First-principles data

At the HSE06 level, the (10-11) surface of RhPd4 [R-3m] (7.1 Å film) (remark: doubtful: the average over energy may be far from the value at the Fermi level itself, and can even change the other way) shows a near-Fermi-level density of states (DOS, window half-width ≈ 0.2 eV) of 0.895 states/eV per atom. At the PBEsol level, In3Al2PSb4 [R3m] shows a lowest ω_opt(Γ) (< 0 if imaginary) of 26.65 cm-1. At the LDA level, S_N in V4CP2N [P-3m1] (1 of 4 replaced) shows a near-Fermi-level density of states (DOS, window half-width ≈ 0.4 eV) of 0.593 states/eV per atom. According to SevenNet-l3i5 (machine-learned potential), Pd substituting for Cu in CaCu2O3 [Pmmn] (1 in 16) has a substitutional energy of 0.52 eV. According to HSE06, the (100) facet of CsRbCaCl4 (cesium rubidium calcium chloride) [I4mm] (5.3 Å thin film) has a calculated smallest direct gap of 6.101 eV. At the HISS level, the (11-20) facet of SrCaNI [R-3m] (7.7 Å thin film) (remark: doubtful: it includes the strain energy of another functional's geometry) shows a surface energy σ of 0.51 J/m^2. According to LDA, the Li-Ta-Co-Al compound LiTaCoAl [F-43m] (remark: doubtful: it includes the strain energy of another functional's geometry) has a formation enthalpy of -0.39 eV atom⁻¹. At the PBEsol level, Ba2Bi2S5 [C2/m] (remark: doubtful) shows a hole effective mass mh* harmonically averaged over directions of 0.378 mₑ. At the r2SCAN level, the (001) facet of Li-Ca-Bi compound LiCaBi [Pnma] (12.6 Å thin film) shows a conduction band minimum below the vacuum level of 1.96 eV. According to PBE0, Zn substituting for V in zircon-type LuVO4 [I41/amd] (1 in 6) has a calculated maximum bandgap in the neighbourhood of the Fermi energy of 2.175 eV, a calculated electronic gap between occupied and empty levels of 0.000 eV, a total spin magnetic moment of the cell of 3 μ_B and a maximum spin magnetic moment on a single atom of 0.616 μ_B. As measured, undoped LuVO4 (I41/amd) has a band gap of 3.87 eV (luminescence excitation spectra). At the optB88-vdW level, Sc2VFeO6 (scandium vanadium iron oxide) [P2_1/c] shows a magnetization M of 0.26 μB per atom. According to PBEsol, the (111) facet of Na2PdH6 (sodium palladium hydride) [Fm-3m] (12.5 Å thin film) has a calculated smallest direct gap of 3.109 eV.